Simulation summary

With HSE06+D3(BJ), we obtain for MgBi₂Te₄ (magnesium bismuth telluride) (space group No. 166) a calculated direct band gap of 0.971 eV, an orientationally averaged effective hole mass (harmonic average) of 0.170 m_0, a Hill shear modulus of 26.47 GPa, a Young's modulus (Voigt–Reuss–Hill average) of 66.37 GPa, an elastic stiffness coefficient c11 of 85.69 GPa and an elastic stiffness coefficient c12 of 25.77 GPa.

Calculations on Y₂BiSbTe₆ (space group No. 6) with DD-RSH-CAM+SOC yield a calculated direct band gap of 0.511 eV.

Calculations on Pb₅Se₄Te (space group No. 12) (+1.5% uniaxial strain along [001], other dimensions held) with LDA (remark: doubtful: the gap is so narrow that the bands may be crossed or inverted) yield a calculated direct band gap of 0.182 eV.

Measurements on MoO3 (orthorhombic alpha-MoO3, Pnma) find a smallest direct gap of 3.2 eV (nanostructure, diffuse reflectance spectroscopy). With LDA, we obtain for molybdenum(VI) oxide (MoO₃) (space group No. 173) a calculated direct band gap of 2.607 eV.

With HSE06, we obtain for KYO2 (space group P63/mmc) a calculated direct band gap of 5.674 eV.

Calculations on Ga₂PSb (space group No. 26) (on the lattice of Al2PSb) with MVS yield a calculated direct band gap of 1.037 eV.

With DD-r2SCANH, we obtain for LaBiO₂Se (space group No. 11) (-3% uniaxial strain along [001]) a calculated direct band gap of 3.809 eV.

Calculations on LaGaSe₂ (lanthanum gallium selenide) (space group No. 4) (at 2 GPa) with HSE06 yield a calculated direct band gap of 1.241 eV.

Calculations on Ca₄Ga₆O₁₃ (calcium gallium oxide) (space group No. 217) with r2SCAN yield a calculated direct band gap of 3.798 eV.

With PBEsol, we obtain for Rb₄ZnSb₂ (rubidium zinc antimonide) (space group No. 166) a calculated direct band gap of 0.900 eV.

Calculations on LiHfPtIn (space group F-43m) with PBEsol yield a calculated direct band gap of 1.905 eV.

Calculations on InSCl (space group No. 156) with optPBE-vdW yield a calculated direct band gap of 1.740 eV.

In experiments on unstrained V2O5 (Pmmn), the smallest direct gap is 2.3 eV (powder, diffuse reflectance). With DD-r2SCANH, we obtain for beta-V2O5 (space group P21/m) (-1.2% biaxial strain in the (001) plane) a calculated direct band gap of 3.483 eV.

Calculations on Ba₂HgO₂Br₂ (space group No. 12) (+1.2% uniaxial strain along [001]) with HSE06 yield a calculated direct band gap of 5.127 eV.

Measurements on ZnSnP2 (I-42d) find a band gap of 1.45 eV (chalcopyrite, 300 K, direct, undoped). With HSE03, we obtain for chalcopyrite zinc tin phosphide (space group No. 122) a calculated direct band gap of 1.520 eV.

Calculations on Cd₂PtO₄ (cadmium platinum oxide) (space group No. 55) (on the lattice of Ca2PtO4) with HSE06 yield a calculated direct band gap of 1.961 eV.